When Li2SrNb2O7 (I4/mmm) is measured, the volume is 11.76 Å³/atom (diffraction). At the r2SCAN level, Li₂SrNb₂O₇ in I4/mmm, No. 139 shows a volume of 11.7 Å³/atom.